Simulation summary

Ca2Mg3Pd2 in C2/m, +2% biaxial strain in the (001) plane, other dimensions held; PET-OMat-S (machine-learned potential); minimum optical phonon frequency ω_min at the Γ point (imaginary modes negative): 69.70 cm^-1
RbLiMgS2 in #119, at the lattice parameters of CsLiMgS2; r2SCAN; mean nearest-neighbour (NN) spacing: 2.719 angstrom; ⟨dNN⟩ (Rb site, 20-fold coordination): 3.965 angstrom
TaRu3 in P63/mmc; r2SCAN+rVV10; heat of formation: -0.19 eV/atom
KCu2NbS4 in #40; HSE06; lattice parameter a: 7.579 angstrom; length of lattice vector b: 18.63 angstrom; lattice constant c: 5.557 angstrom; calculated density: 3.279 g cm⁻³; mean nearest-neighbour (NN) spacing: 2.445 angstrom; mean interatomic distance between potassium and its 19 nearest neighbouring atoms: 3.957 angstrom; vs expt.: a = 7.45, b = 18.46 Å (295 K, Weissenberg X-ray photographs, on the paper's own axes)
La4SnSe3 in #139; LDA (remark: doubtful: it includes the strain energy of another functional's geometry); heat of formation: -1.70 eV/atom
HfTaNbC3 in #156, biaxial ε∥ = +2.4%, (11-20) plane; PBEsol; average DOS within approximately ±0.2 eV of the Fermi level: 0.304 states/eV per atom; orientationally averaged unscreened plasma frequency: 5.661 eV; orientation-averaged ρλ product: 11.17 10⁻¹⁶ Ω m²; strain energy: 24.77 meV per atom; avg. in-plane stress (+ = tension): 14.24 GPa
MoCoP in #189; MACE-MPA-0 (machine-learned potential); heat of formation: -0.62 eV/atom
CsCd4As3 in #123; MS0; heat of formation: -0.27 eV/atom
ordered Sn0.25Si0.75 in #156, biaxial ε∥ = -0.75%, (0001) plane; PBEsol; volume: 22.9 Å³/atom
rhombohedral lanthanum aluminate in #167, biaxial ε∥ = -3%, (0001) plane; r2SCAN; computed band gap: 4.03 eV; vs expt.: unstrained LaAlO3 (R-3c): band gap 5.6 eV (single crystal, optical measurement)
V4C3 in #12; r2SCAN; room-temperature resistivity: 25.1 micro-ohm cm
La5Ag in P4/mmm, +3% biaxial strain in the (110) plane; PET-OMat-S (machine-learned potential) (remark: without LO-TO splitting); top zone-centre optical mode: 95 cm^-1
lithium gallium selenide in #115; r2SCAN+D3(BJ); heat of formation: -1.04 eV/atom
KAgCdSeS in #2; r2SCAN+D3(BJ) (remark: doubtful: it includes the strain energy of another functional's geometry); heat of formation: -0.80 eV/atom
Sn3PbSi2 in Imm2, +1.2% biaxial strain in the (100) plane; PBEsol; average DOS within approximately ±0.2 eV of the Fermi level: 0.115 states/eV per atom; strain energy: 2.341 meV per atom; avg. in-plane stress (+ = tension): 0.990 GPa
MgZnGa in #107; LDA; heat of formation: -0.03 eV/atom
tetrapalladium sulfide in #114, uniaxial [110] strain of +1%; r2SCAN; minimum optical phonon frequency ω_min at the Γ point (imaginary modes negative): 53.15 cm^-1
Ca3Ta2O8 in #166; mBEEF; computed Eg^dir: 5.138 eV
LaCu2Al3 in P6/mmm; PBEsol; B0: 99 GPa
CaAlGa3O7 in #1, uniaxial [010] strain of +1%; PBEsol; strain energy: 0.320 meV per atom; stress along the uniaxial loading direction (positive for tension): 0.870 GPa
Zr2Pt2PbSi in R3m; LDA; computed Eg^dir: 1.198 eV
VNi in #123; MS2; volume: 11.6 Å³/atom
VCr3 in #225; PBEsol; volume: 11.5 Å³/atom
Zr2ZnAl3 in #194; LDA; volume: 16.5 Å³/atom
ZrSnO4 in #65; PET-OMAD-S (machine-learned potential); volume: 12.5 Å³/atom
Sn2PtS3Se3 in Cm, +2% biaxial strain in the (001) plane; r2SCAN+rVV10; lattice parameter a: 19.50 angstrom; length of lattice vector b: 3.777 angstrom; lattice constant c: 5.748 angstrom; calculated density: 6.007 g cm⁻³; mean nearest-neighbour (NN) spacing: 2.539 angstrom; shortest center-to-vertex distance in the Sn coordination polyhedron: 2.593 angstrom
YRh in Pm-3m, on the lattice of ScRh; LDA+SOC; average DOS within approximately ±0.2 eV of the Fermi level: 0.506 states/eV per atom; mean Fermi velocity ⟨vF⟩: 4.916 10⁵ m/s
Cd3Hg2SSe4 in #160; BEEF-vdW; heat of formation: -0.41 eV/atom
Mg3CdZn2O6 in #156; PBEsol; volume: 12.5 Å³/atom
SrBi2S4 in #63; PET-OMat-S (machine-learned potential); G_VRH: 22.77 GPa; VRH-averaged elastic modulus E: 59.95 GPa; isotropic Poisson ratio (VRH): 0.316; polycrystalline longitudinal sound velocity: 3.887 km/s; transverse sound velocity vt of the polycrystalline aggregate: 2.014 km/s; Debye characteristic temperature from elastic data: 224.3 K
BaBiAsO6 in #149; r2SCAN+D3(BJ); volume: 15.3 Å³/atom
Ra2SrS3 in Immm; r2SCAN; volume: 33.4 Å³/atom